DFT results

Compound  Symmetry  System  measured  Functional  Average volume per atom [Å3/atom]
VMo$_{7}$  P4/mmm  -  -  HSE06 hybrid DFT  15.1
RbZnP  P4/nmm  -  -  DFT-LDA  22.4
ordered Ta$_{0.5}$Nb$_{1.5}$CP  P3m1  -  -  DFT (PBEsol)  13.3
HfMo  Fd-3m  -  -  HISS  18.0
LiLa2CuO2S2  P-4m2  +1.6% biaxial strain in the (100) plane  -  DFT (PBEsol)  16.9
GdSiO  C2/m  -1% uniaxial strain along [11-20]  -  HSE06 hybrid DFT  17.7
BaSc$_{2}$Mg  Fm$\bar{3}$m  -  -  rev-vdW-DF2  29.1
V2SiMoC4  P3m1  -  -  BLYP  12.2
thallium bismuth sulfide (TlBiS$_{2}$)  R$\bar{3}$m  -  volume = 26.59 Å³/atom (295 K, diffraction)  SCAN  27.0
ordered In$_{0.25}$Ga$_{0.5}$Al$_{0.25}$P  P3m1  -  -  PET-MAD-S 1.6 (machine-learned potential)  21.6
V4GaGe  P4/mmm  -1% biaxial strain in the (001) plane  -  r2SCAN meta-GGA  13.4
CrB-type niobium monoboride  -  +3% biaxial strain in the (010) plane  unstrained NbB (Cmcm): volume = 11.39 Å³/atom (diffraction)  r2SCAN+SOC  12.0
calcium trisulfide (CaS$_{3}$)  Aea2  -0.75% biaxial strain in the (001) plane  -  PET-OMAD-S (machine-learned potential)  21.1
Co2Al2Si  P-3m1  -1% uniaxial strain along [0001]  -  HISS  12.2
pyrite-type silica  Pa$\bar{3}$  at 6 GPa  SiO2 (P3221) at ambient pressure: volume = 12.57 Å³/atom (diffraction)  r2SCAN+D4  7.1
Rb$_{2}$HOBr  P2$_{1}$/m  -0.5% uniaxial strain along [001]  -  rMS-RPBEl  30.6